Calculated properties

Ti2AlC MAX phase [P63/mmc]; HSEsol; Debye temperature T_D 785 K; vs observed: Debye temperature 741 K (211 MAX phase, from elastic constants)
chalcopyrite CuGaTe2; BEEF-vdW; compression modulus 42 GPa; vs observed: bulk modulus 51.5 GPa (from speeds of sound)
Er3Al5O12 garnet; r2SCAN+D3; cell length a 11.899 angstrom; vs observed: a = 11.971 Å (102 K, diffraction)
CaIrO3 [Cmcm]; HSEsol; formation energy -1.82 eV atom⁻¹
orthorhombic Sb2Se3; MS2; theoretical band gap 1.04 eV; vs observed: band gap 1.2 eV (orthorhombic)
rutile GeO2 [P42/mnm]; PBE+D3; G_iso 127 GPa; effective isotropic Young modulus Y 319 GPa; isotropic Poisson ratio ν 0.255; elastic stiffness c11 274 GPa; elastic stiffness c12 163 GPa; elastic stiffness c13 157 GPa; vs observed: shear modulus 150 GPa (tetragonal, isotropic average), Young's modulus 378 GPa (tetragonal, isotropic average), Poisson's ratio 0.26 (tetragonal, isotropic average), C11 337.2 GPa (rutile structure, 298 K), C12 188.2 GPa (rutile structure, 298 K), C13 187.4 GPa (rutile structure, 298 K)
SrGeO3 [No. 221]; DFT-r2SCAN; cell length a 3.803 angstrom
Na2Te [Fm-3m], on the r2SCAN+rVV10 structure; G0W0 from r2SCAN; theoretical band gap 3.98 eV
red bronze KMo3O9 [C2/m]; DFT-HSE06; theoretical band gap 1.12 eV
BaZnP2O7 [No. 2]; DFT (LDA) (remark: of the electrons alone, at long wavelengths); optical refractive index 1.76; birefringence δ 0.0509
LiN3 [C2/m]; revPBE; formation energy 0.01 eV atom⁻¹; vs observed: formation enthalpy 10.8 kJ/mol (298 K)
alpha-PdSn2; r2SCAN, corrected for spin-orbit coupling; formation energy -0.32 eV atom⁻¹; vs observed: formation enthalpy -0.518 eV per atom (at 300 K, by direct drop calorimetry)
1T-CrTe2 [P-3m1]; r2SCAN0; V/N 26.9 Å³ per atom
antifluorite Be2B; revTPSS; compression modulus 148 GPa; vs observed: bulk modulus 124 GPa (298 K, adiabatic)
alpha-NiS [No. 194]; optB86b-vdW; G_iso 19.0 GPa; effective isotropic Young modulus Y 54.5 GPa; isotropic Poisson ratio ν 0.437; elastic stiffness c11 184 GPa; elastic stiffness c12 146 GPa; elastic stiffness c13 105 GPa
BaNd2Ti3O10 [P21/m]; r2SCAN+rVV10 (remark: it relaxed far from the starting structure); V/N 13.0 Å³ per atom; vs observed: volume 12.99 Å³/atom (diffraction)